First-principles data

Within TM, Ca4SSe3 (P4/mmm) is found to have a volume of 25.0 Å^3/atom.
CaCdAgIn (F-43m) was studied in r2SCAN+SOC, where its volume equals 22.5 Å^3/atom.
AcAg2BS4 (I222) was studied in DFT (PBEsol), where its volume equals 19.3 Å^3/atom.
CuAg3Si2Se6 (P1) was studied in PET-MAD-S 1.6 (machine-learned potential), where its volume equals 23.5 Å^3/atom.
Within GFN1-xTB (tight binding), Ga5NAs4 (I-4m2) is found to have a volume of 21.3 Å^3/atom.
HfZr2Ru3 (P4/mmm) (-3% uniaxial strain along [001]) was studied in HSE06 hybrid DFT, where its volume equals 16.7 Å^3/atom.
hexagonal WC (P-6m2) (-3% biaxial strain in the (11-20) plane) was studied in r2SCAN meta-GGA, where its volume equals 10.0 Å^3/atom. In experiments on unstrained WC (P-6m2), the volume is 10.32 Å³/atom (diffraction).
Ti3Ru2Zn (P4/mmm) was studied in PET-OMAD-S (machine-learned potential), where its volume equals 14.4 Å^3/atom.
MgCdZn3Se5 (R3m) was studied in SevenNet-0 (machine-learned potential), where its volume equals 25.5 Å^3/atom.
Sr4MgAg (P4/mmm) was studied in DFT-LDA, where its volume equals 35.1 Å^3/atom.
Within SOGGA, InP (I4/m) (at 2 GPa) is found to have a volume of 20.0 Å^3/atom. Experiment gives InP (F-43m) at ambient pressure a volume of 25.41 Å³/atom (diffraction).
Within BEEF-vdW, Ti3Pd5 (P4/mmm) (+1.6% biaxial strain in the (110) plane) is found to have a volume of 16.2 Å^3/atom.